First-principles data

Crystal  Symmetry  Case  Method  Remark  Result  observed
NbSn3S8  -  sheet, +1% biaxial strain in its plane  r²SCAN  -  electronic DOS in a window of about ±0.2 eV centered on the Fermi energy 0.357 states/eV per atom  -
NbSSe  -  nanosheet  GGA-PBEsol  -  ⟨d_NN⟩ 2.499 angstrom; thickness between the outermost atoms 3.221 angstrom; a-axis lattice constant 3.360 angstrom; mean Nb-site bond distance (CN = 6) 2.523 angstrom  -
NaKNiF4  I4mm, tetragonal  -2.4% biaxial strain parallel to (001)  LDA+U  -  max. atomic spin moment m_s 1.746 μB  -
Al4P2AsSb  Pmm2, orthorhombic  uniaxial strain ∥ [010]: -2%  GGA-PBEsol  -  maximum first-shell bond length around aluminum 2.605 angstrom; mean transverse normal strain 0.522 %  -
MgCd3S2Se2  Amm2, orthorhombic  -1.2% biaxial strain parallel to (010)  GGA-PBEsol  -  a-axis lattice constant 4.136 angstrom; length of lattice vector b 8.456 angstrom; c 11.64 angstrom; ρ 4.760 g/cm³; ⟨d_NN⟩ 2.513 angstrom; minimum distance from Se to its nearest neighbors 2.555 angstrom  -
ZrSiO4  P4/nbm, tetragonal  -  r²SCAN  -  volume per atom 9.8 Å3/atom  ZrSiO4 (I41/amd): volume 10.95 Å³/atom (diffraction)
MgZn2O3  I-4m2  -1.2% biaxial strain in the (001) plane  GGA-PBEsol  without LO-TO splitting  highest phonon wavenumber at q = 0 (without LO–TO splitting) 589 cm⁻¹  -
wurtzite AlAs  P63mc  +0.75% uniaxial strain along [1-100]  HSE  -  calculated minimum direct energy gap 2.485 eV  unstrained AlAs (F-43m): smallest direct gap 3.0 eV (298 K)
MnZnCl2Br2  C2/m, monoclinic  -  DFT-LDA  -  max. atomic spin moment m_s 4.397 μB  -
delafossite CuRhO2  R-3m, rhombohedral  -  r²SCAN  -  electron effective mass 0.56 m_e  -
cubic perovskite RbCuF3  -  in the unit cell of RbFeF3  PET-OMat-S (machine-learned potential)  -  bulk modulus K 49 GPa  -
NiFe  Pm-3m  -  GGA-PBE  -  electronic DOS in a window of about ±0.2 eV centered on the Fermi energy 1.547 states/eV per atom; ⟨v_F⟩ 2.682 10⁵ m/s; near-E_F spin polarization -78.73 %; max. atomic spin moment m_s 2.715 μB  NiFe (alloy, Fm-3m): ordered moment 2.6 μB (for Fe, neutron diffuse scattering)
rutile ZnF2  -  uniaxial strain ∥ [001]: -3%  GGA-PBE  -  mean transverse normal strain 1.269 %  -
Ga3P2As  Cm, monoclinic  ordered, space group Cm  r²SCAN  -  calculated band gap 1.77 eV  -
ScRh6C2S2  Pm, monoclinic  +1% biaxial strain parallel to (100)  GGA-PBE  -  calculated band gap 0.00 eV  -
Y3Sc2AlN6  Cm, monoclinic  -  MACE-MPA-0 (machine-learned potential)  -  heat of formation -1.60 eV atom⁻¹  -
Li4NbAu3O8  C2/m, monoclinic  -  revPBE  -  volume per atom 12.3 Å3/atom  -
Sn3Sb4  I-43d, cubic  3 GPa  DFT-LDA  doubtful: it includes the strain energy of another functional's geometry  enthalpy with the P63/m phase taken as zero -29.65 meV/atom  -
K3BaSe2I  P4/mmm, tetragonal  in the unit cell of K3BaSe2Br  PET-OMat-S (machine-learned potential)  without LO-TO splitting  highest phonon wavenumber at q = 0 (without LO–TO splitting) 156 cm⁻¹  -
Hf3Co3GeSi2  P-62m, hexagonal  -  GGA-PBEsol  doubtful: it includes the strain energy of another functional's geometry  heat of formation -0.79 eV atom⁻¹  -
In6PAs5  P3m1, trigonal  -  PET-OMAD-S (machine-learned potential)  -  volume per atom 27.8 Å3/atom  -
HfWN2  P-6m2, hexagonal  2 GPa  r²SCAN  -  calculated band gap 0.00 eV  -
MoNbTi2O8  C2/m, monoclinic  -  GGA-PBEsol  -  calculated band gap 0.00 eV  -
InGa2Al2As5  Cm, monoclinic  -  GGA-PBE  -  volume per atom 24.8 Å3/atom  -